First-principles data

Calculations on CaSiP2O8 [C2/c] with PET-OMat-S (machine-learned potential) yield a volume of 11.5 Å³/atom.
With DFT-PBEsol, we obtain for In2Au4SbBi [Cmme] an energy relative to the Fmmm order of 8.316 meV/atom.
With PET-MAD-S 1.6 (machine-learned potential), we obtain for Sn4SSe2Te [I-4m2] (remark: without LO-TO splitting) a highest zone-center phonon of 141 cm-1.
With WC, we obtain for GaAlTa6P [P-6] a theoretical band gap of 0.00 eV.
Calculations on Ru3RhCo6 [P3m1] with DFT-PBEsol (remark: doubtful) yield a volume of 11.7 Å³/atom.
Calculations on SnZnTi [P63/mmc] with DFT-PBEsol yield a theoretical band gap of 0.00 eV.
Calculations on Ca3SnF2 [Cmcm] (at 2 GPa) with DFT (r2SCAN) (remark: doubtful) yield a hole mass (harmonic mean over directions) of 0.585 m_e.
Calculations on zinc fluorozirconate (ZnZrF6) [R-3] with CHGNet 0.3.0 (machine-learned potential) (remark: doubtful: the cell is unstable against strain in DFT) yield an elastic constant C44 of 16.66 GPa, a Poisson's ratio (Hill average) of -0.021, a longitudinal speed of sound in a polycrystal of 2.877 km/s, a transverse speed of sound in a polycrystal of 2.055 km/s and an elastic Debye temperature of 258.4 K.
Calculations on GaInZnSe3Te [P1] (uniaxial strain ∥ [100]: +2.4%) with hybrid DFT (HSE06) yield a theoretical smallest direct gap of 1.940 eV, a hole mass (harmonic mean over directions) of 0.354 m_e, an energy relative to the unstrained cell of 1.498 meV/atom and a uniaxial stress, positive in tension of 0.835 GPa.
With hybrid DFT (HSE06), we obtain for AgCuZnSiS4 [I-4] a density of 4.162 g/cm³, a mean distance to the nearest neighbour of 2.242 Å, a lattice constant a of 5.302 Å, a lattice constant c of 11.16 Å and a mean distance from the Zn site to its 4 nearest neighbours of 2.385 Å.
Calculations on Zn2Be2STe3 [R3m] with DFT (LDA) yield a hole mass (harmonic mean over directions) of 0.278 m_e.
Calculations on zinc aluminate (ZnAl2O4) [P-42m] with DFT-PBEsol (remark: doubtful) yield a hole mass (harmonic mean over directions) of 4.088 m_e.
Calculations on A15 Ti3Ir [Pm-3n] (+2.25% uniaxial strain along [110]) with hybrid DFT (HSE06) (remark: doubtful: the cells may differ in a second way, such as a distortion that only some of them made, so their differences needn't come from the stated change) yield a density of states within about 0.2 eV of the Fermi level of 0.665 states/eV per atom.
With DFT (r2SCAN), we obtain for RbTe [Pbam] (uniaxial strain ∥ [100]: +0.8%) a theoretical smallest direct gap of 1.214 eV.
Calculations on indium(II) sulfide (InS) [P41212] with DD-RSH-CAM yield an onset of strong absorption (10 per μm) of 3.310 eV, a reflectance at 589 nm of 17.47 %, a refractive index at 589 nm of 2.436, an extinction coefficient at 589 nm of 0.000, a refractive index at 193 nm of 2.067 and an extinction coefficient at 193 nm of 1.664.
Calculations on SrPtSn2Ge [I4mm] (on the lattice of SrNiSn2Ge) with DFT (r2SCAN) yield a density of states within about 0.2 eV of the Fermi level of 0.243 states/eV per atom, a shear modulus (Hill average) of 37.51 GPa, a Young's modulus (Hill average) of 100.3 GPa, an elastic constant C11 of 150.7 GPa, an elastic constant C12 of 65.77 GPa and an elastic constant C13 of 85.70 GPa.
Calculations on C7H6N4Te [P-1] with rVV10 (remark: doubtful: the cell isn't fully relaxed) yield a volume of 11.2 Å³/atom.
Calculations on Ba2SO [Cc] with TM (remark: doubtful: it includes the strain energy of another functional's geometry) yield an energy relative to the Pnnm order of -2.521 meV/atom.
With OFR2, we obtain for Zr4Cr2IrRh [P4/mmm] a magnetic moment of 0.22 μB/atom.
In the lab, Ga2Se3 (Cc) shows a band gap of 1.98 eV (β, 300 K, electrical). Calculations on beta-digallium triselenide with hybrid DFT (HSE06) yield a theoretical smallest direct gap of 2.121 eV.
With DFT-PBEsol, we obtain for Ru3NbTi2 [Amm2] a volume of 14.8 Å³/atom.
With DFT (r2SCAN), we obtain for Cr2Pt2AgAu3 [Fmmm] a formation energy of -0.11 eV/atom.
Calculations on HgSn2PbTe4 [Cmmm] with PET-MAD-S 1.6 (machine-learned potential) yield a lowest optical phonon at the zone centre (negative if imaginary) of -36.30 cm⁻¹.
With DFT (r2SCAN), we obtain for Ir7Ni3 [C2/m] a density of states within about 0.2 eV of the Fermi level of 1.025 states/eV per atom, a spin polarisation near the Fermi level of -9.68 % and a largest spin moment on one atom of 0.760 μB.
With MS1, we obtain for BaSeBr [Immm] (on the lattice of BaSBr) a theoretical smallest direct gap of 2.300 eV.
With hybrid DFT (HSE06), we obtain for PdCo3Mn [Imm2] ((010)-plane biaxial strain: -1.2%) a density of states within about 0.2 eV of the Fermi level of 0.335 states/eV per atom, a spin polarisation near the Fermi level of -37.50 % and a largest spin moment on one atom of 3.730 μB.
With HSE12, we obtain for K2Na4I5Cl [C2/m] a theoretical band gap of 4.82 eV.
Calculations on Zn2NiMn [I4/mmm] (at 3 gigapascals) with DFT (LDA) yield a magnetic moment of 0.86 μB/atom.
In experiments on NiMoO4 (C2/m), the ordered moment is 1.62 μB (for Ni, 1.5 K, neutron powder diffraction). With DFT-PBEsol, we obtain for wolframite-type nickel(II) molybdate (120° spiral spin structure) a largest spin moment on one atom of 1.379 μB and an energy relative to the parallel start of -47.26 meV per Ni atom.
With DFT (r2SCAN), we obtain for Cu2HPSe4 [P1] (on the lattice of Cu2HPS4) a hole mass (harmonic mean over directions) of 0.278 m_e.
Calculations on CdPb6Se7 [I4/mmm] with DFT (r2SCAN) yield a volume of 28.7 Å³/atom.
Calculations on NiFe3 [P2/m] (uniaxial strain ∥ [100]: +2%) with PBEsol+SOC yield a magnetic moment of 2.06 μB/atom.